At the r2SCAN meta-GGA level, V$_4$MnIr$_5$ in P4/mmm shows a volume of 13.9 Å³ per atom.
According to r2SCAN+rVV10, C$_7$H$_6$N$_4$Se in P$\bar{1}$ has a volume of 10.7 Å³ per atom.
At the MACE-MPA-0 (machine-learned potential) level, Hf$_4$Zr$_2$FeAs$_2$ in Amm2 shows a volume of 18.8 Å³ per atom.
According to SevenNet-0 (machine-learned potential), In$_3$Se in Imm2 (remark: doubtful: it relaxed to a cell whose proportions differ from the given one's by over 8%) has a volume of 28.4 Å³ per atom.
At the r2SCAN meta-GGA level, Mn4PdNi in Amm2 shows a volume of 11.2 Å³ per atom.
At the PET-OMat-S (machine-learned potential) level, BAl3AsSb3 in P3m1 shows a volume of 26.2 Å³ per atom.
According to DFT (PBEsol), InSnBi in Pnma has a volume of 28.3 Å³ per atom.
According to r2SCAN meta-GGA, Ge5STe4 in Imm2 has a volume of 26.5 Å³ per atom.
According to DFT (PBEsol), RuAg in Pm$\bar{3}$m has a volume of 14.9 Å³ per atom.
According to B1WC, LiNaSO4 in I-4 has a volume of 13.5 Å³ per atom. When LiNaSO4 (P31c) is measured, the volume is 11.83 Å³/atom (296 K, diffraction).
At the DFT (PBEsol) level, La$_2$FeAlO$_6$ in C2/m (+3% equibiaxial strain in (001)) shows a volume of 11.9 Å³ per atom.
According to r2SCAN meta-GGA, Cd$_6$HgS$_3$Te$_4$ in R3m has a volume of 30.9 Å³ per atom.
According to PET-OMAD-S (machine-learned potential), CuSiP2 in I-42d (-3.6% uniaxial strain along [100]) has a volume of 17.4 Å³ per atom.
At the r2SCAN+SOC level, ZrIrSi in Pnma shows a volume of 16.0 Å³ per atom.
At the PBEsol+D3(BJ) level, villiaumite (sodium fluoride) (-0.8% equibiaxial strain in (001)) shows a volume of 11.8 Å³ per atom. In experiments on unstrained NaF (Fm-3m), the volume is 12.44 Å³/atom (303 K, diffraction).
According to EAM (force field), Cu$_5$Pt$_3$ in P4/mmm has a volume of 12.3 Å³ per atom.
At the r2SCAN+D3(BJ) level, C$_{12}$H$_{14}$N$_4$O$_6$Zn in P$\bar{1}$ shows a volume of 9.3 Å³ per atom. When it is measured, the volume is 9.92 Å³/atom (293 K, diffraction).
According to SevenNet-l3i5 (machine-learned potential), Li2TaO3 in C2/m (Immm order) has a volume of 9.4 Å³ per atom.
According to r2SCAN meta-GGA, CaZnSiGeN$_4$ in I$\bar{4}$ (-1% equibiaxial strain in (001)) has a volume of 11.9 Å³ per atom.
At the r2SCAN meta-GGA level, Y$_5$La$_3$Sb$_8$ in R$\bar{3}$m shows a volume of 31.9 Å³ per atom.
At the DFT (PBEsol) level, Al$_4$ZrGeO$_{10}$ in Amm2 shows a volume of 10.6 Å³ per atom.
According to SG4, Ta$_3$B$_2$ in P4/mbm (-4.5% equibiaxial strain in (110)) has a volume of 11.7 Å³ per atom.
According to rVV10, CdPbO$_2$ in Pmm2 (at 8 gigapascals) has a volume of 15.0 Å³ per atom.
At the DFT (PBEsol) level, Pt$_4$Pd$_4$Ga in I4/mmm shows a volume of 14.6 Å³ per atom.